Computed values

At the DFT-HSE06 level, Sc4Se3O4 (Amm2, no. 38) (remark: doubtful: the k-mesh, or the interpolation on it, may be too coarse) shows a calculated direct gap E_g,dir of 1.173 eV. At the DFT-HSE06 level, Cs2CaTe2 (Ibam, no. 72) shows a calculated direct gap E_g,dir of 3.255 eV. According to DFT-r2SCAN, BaZnO2 (P3121, no. 152) has a calculated direct gap E_g,dir of 2.878 eV. Measurements on BaIn2O4 (monoclinic, P21/c) at ambient pressure find a band gap of 2.8 eV (powder, diffuse reflectance). According to DSH, BaIn2O4 (Fd-3m) (at 6 GPa) has a calculated direct gap E_g,dir of 4.710 eV. As measured, unstrained Y2O3 (Ia-3) has a band gap of 5.7 eV. According to DFT-HSE06, B-type Y2O3 (+2.25% uniaxial strain along [100], other dimensions held) has a calculated direct gap E_g,dir of 5.800 eV, an energy difference ΔE with respect to the unstrained lattice of 4.247 meV per atom and an applied uniaxial stress (σ > 0 for tension) of 4.332 GPa. According to DFT-PBEsol, Al2AsSb (P-4m2, no. 115) (-1.5% uniaxial strain along [110]) has a calculated direct gap E_g,dir of 0.584 eV. According to DD-r²SCANH, BeMgZn2S4 (P-42m) has a calculated direct gap E_g,dir of 4.867 eV. At the DFT-HSE06 level, Al5P4Sb (I-4, no. 82) shows a calculated direct gap E_g,dir of 2.359 eV. At the DD-RSH-CAM level, Y2VAsO8 (I-4m2, no. 119) shows a calculated direct gap E_g,dir of 6.971 eV. According to DFT (LDA), Pb2Be2SSe3 (P3m1, no. 156) has a calculated direct gap E_g,dir of 0.797 eV. At the DFT-HSE06 level, Mg3ZnSe4 (R-3m, no. 166) (at 5 GPa) shows a calculated direct gap E_g,dir of 2.319 eV. In experiments on unstrained SrO (NaCl type, Fm-3m), the smallest direct gap is 5.79 eV (single crystal, 2 K, direct gap at X point). According to M05, rock salt SrO (Fm-3m, no. 225) (-2.4% uniaxial strain along [111]) has a calculated direct gap E_g,dir of 6.123 eV.